{"formula": "W6CoPtNi4", "sg": "Amm2, #38", "case": "-3% biaxial strain in the (100) plane", "xc": "OFR2", "density of states within about 0.4 eV of the Fermi energy [states/eV per atom]": 0.794, "strain energy [meV atom⁻¹]": 49.98, "mean biaxial stress (tension positive) [GPa]": -20.44}
{"formula": "BeCu2PbSe4", "sg": "Aem2, #39", "xc": "mBEEF", "density of states within about 0.4 eV of the Fermi energy [states/eV per atom]": 0.337}
{"formula": "ordered Co2Si0.5Ge0.5", "sg": "Pmn21, #31", "case": "on the lattice of Ru4SiGe", "xc": "PBEsol", "density of states within about 0.4 eV of the Fermi energy [states/eV per atom]": 1.260, "spin polarization near E_F [%]": -49.01, "largest atomic spin magnetic moment [μB]": 1.073}
{"formula": "Ti3Ru4Pt2Al3", "sg": "P-3m1", "xc": "PBEsol", "remark": "doubtful: the average over energy may be far from the value at the Fermi level itself, and can even change the other way", "density of states within about 0.4 eV of the Fermi energy [states/eV per atom]": 0.465}
{"formula": "La10Ag8ZnCu", "sg": "I4/mmm, #139", "xc": "AM05", "density of states within about 0.4 eV of the Fermi energy [states/eV per atom]": 1.101}
{"formula": "NpNi2Si2", "sg": "I4/mmm, #139", "case": "+2.25% biaxial strain in the (110) plane", "xc": "PBEsol", "remark": "doubtful: the average over energy may be far from the value at the Fermi level itself, and can even change the other way", "density of states within about 0.4 eV of the Fermi energy [states/eV per atom]": 1.649}
{"formula": "ordered YCo2Si0.5Ge0.5", "sg": "Amm2, #38", "case": "spins alternating (010) planes", "xc": "HSE06", "density of states within about 0.4 eV of the Fermi energy [states/eV per atom]": 0.438, "largest atomic spin magnetic moment [μB]": 1.581}
{"formula": "Sn4BiAs2", "sg": "P1, #1", "xc": "PBEsol", "density of states within about 0.4 eV of the Fermi energy [states/eV per atom]": 0.298}
{"formula": "Cu7Co", "sg": "I4/mmm, #139", "xc": "optB88-vdW", "density of states within about 0.4 eV of the Fermi energy [states/eV per atom]": 0.659, "largest atomic spin magnetic moment [μB]": 1.135}
{"formula": "VPtGa", "sg": "Cmcm", "case": "-4.5% uniaxial strain along [010]", "xc": "HSE06", "density of states within about 0.4 eV of the Fermi energy [states/eV per atom]": 0.293, "largest atomic spin magnetic moment [μB]": 2.220, "uniaxial normal stress (compression negative) [GPa]": -12.22}
{"formula": "ScFeSb", "sg": "P63mc, #186", "case": "spins ferromagnetic", "xc": "r2SCAN", "density of states within about 0.4 eV of the Fermi energy [states/eV per atom]": 0.506, "spin polarization near E_F [%]": -72.51, "largest atomic spin magnetic moment [μB]": 2.261}
{"formula": "CaGaSn", "sg": "P63/mmc, #194", "case": "at 2 GPa", "xc": "PBEsol", "remark": "doubtful", "density of states within about 0.4 eV of the Fermi energy [states/eV per atom]": 0.173}
{"formula": "CsCl-type CoSi", "sg": "Pm-3m, #221", "case": "spins alternating (001) planes", "xc": "HSE06", "density of states within about 0.4 eV of the Fermi energy [states/eV per atom]": 0.159, "largest atomic spin magnetic moment [μB]": 0.778}
{"formula": "Mg3HfTi2Ag6", "sg": "Cmmm, #65", "xc": "r2SCAN", "density of states within about 0.4 eV of the Fermi energy [states/eV per atom]": 0.576, "spin polarization near E_F [%]": 16.24, "largest atomic spin magnetic moment [μB]": 1.150}
{"formula": "Ti4Al2CN", "sg": "P-31m", "case": "at 10 GPa", "xc": "PBEsol", "density of states within about 0.4 eV of the Fermi energy [states/eV per atom]": 0.405}
{"formula": "Hf6MnAsP", "sg": "P-6, #174", "case": "spins alternating (10-11) planes", "xc": "PBEsol", "density of states within about 0.4 eV of the Fermi energy [states/eV per atom]": 0.818}
{"formula": "BaPdGa", "sg": "P21/c, #14", "case": "on the lattice of CaPdGa", "xc": "r2SCAN+SOC", "density of states within about 0.4 eV of the Fermi energy [states/eV per atom]": 0.503}
{"formula": "Ta2Ir5RuGe4", "sg": "I4/mmm, #139", "case": "+1.6% biaxial strain in the (001) plane", "xc": "PBEsol", "density of states within about 0.4 eV of the Fermi energy [states/eV per atom]": 0.556, "mean biaxial stress (tension positive) [GPa]": 6.359}
{"formula": "Pt6Al8Si", "sg": "R-3, #148", "case": "on the lattice of Pt6Ga8Si", "xc": "SCAN+rVV10", "density of states within about 0.4 eV of the Fermi energy [states/eV per atom]": 0.183}
{"formula": "CuSnF6", "sg": "P-31c, #163", "xc": "LDA+U", "remark": "doubtful: the average over energy may be far from the value at the Fermi level itself, and can even change the other way", "density of states within about 0.4 eV of the Fermi energy [states/eV per atom]": 0.324}
{"formula": "Ta5Nb5Mn2", "sg": "Pmm2", "case": "Pmm2 order with 41% unlike pairs", "xc": "OFR2", "density of states within about 0.4 eV of the Fermi energy [states/eV per atom]": 1.034}
{"formula": "pyrochlore Lu2V2O7", "case": "at 4 GPa", "xc": "revTPSS", "density of states within about 0.4 eV of the Fermi energy [states/eV per atom]": 0.320, "spin polarization near E_F [%]": 99.19, "largest atomic spin magnetic moment [μB]": 0.969, "measured": "Lu2V2O7 (Fd-3m) at ambient pressure: ordered moment 0.95 μB (powder, for V, 5 K, SQUID saturation moment per V)"}
{"formula": "Ti3C", "sg": "Pnma, #62", "xc": "HSE06", "density of states within about 0.4 eV of the Fermi energy [states/eV per atom]": 0.304}
{"formula": "KHf2PbO6", "sg": "C2/c, #15", "case": "on the lattice of KTi2PbO6", "xc": "LDA", "density of states within about 0.4 eV of the Fermi energy [states/eV per atom]": 0.197}
{"formula": "WAlO4", "sg": "Cmmm, #65", "xc": "PBEsol", "density of states within about 0.4 eV of the Fermi energy [states/eV per atom]": 0.201}
{"formula": "Zr2OsCo", "sg": "R-3m", "case": "-1.5% biaxial strain in the (110) plane", "xc": "HISS", "remark": "not the ground state", "density of states within about 0.4 eV of the Fermi energy [states/eV per atom]": 0.370, "largest atomic spin magnetic moment [μB]": 1.846}
{"formula": "La2Pd", "sg": "Pnma, #62", "xc": "PBEsol", "density of states within about 0.4 eV of the Fermi energy [states/eV per atom]": 1.049}
{"formula": "ZrPt6Ag", "sg": "Cmmm, #65", "case": "Cmmm order", "xc": "r2SCAN", "density of states within about 0.4 eV of the Fermi energy [states/eV per atom]": 0.779, "E − E(P4/mmm ordering) [meV atom⁻¹]": 34.87}
{"formula": "Zr6Co4AgAu", "sg": "I4/mmm, #139", "xc": "PBEsol", "density of states within about 0.4 eV of the Fermi energy [states/eV per atom]": 1.108}
{"formula": "Ir3Sn7", "sg": "Im-3m", "xc": "TM", "density of states within about 0.4 eV of the Fermi energy [states/eV per atom]": 0.275}
{"formula": "Gd6Cu2ZnAg3", "sg": "I4mm, #107", "xc": "PBEsol", "density of states within about 0.4 eV of the Fermi energy [states/eV per atom]": 1.462, "spin polarization near E_F [%]": -32.87, "Hill shear modulus [GPa]": 26.36, "Hill Young's modulus E_H [GPa]": 70.04, "elastic constant C11 [GPa]": 109.6, "elastic constant C12 [GPa]": 35.85}
{"formula": "Ti5Al11", "sg": "P4mm, #99", "case": "+2.4% uniaxial strain along [110]", "xc": "PBEsol", "density of states within about 0.4 eV of the Fermi energy [states/eV per atom]": 0.488, "strain energy [meV atom⁻¹]": 5.390, "uniaxial normal stress (compression negative) [GPa]": 4.671}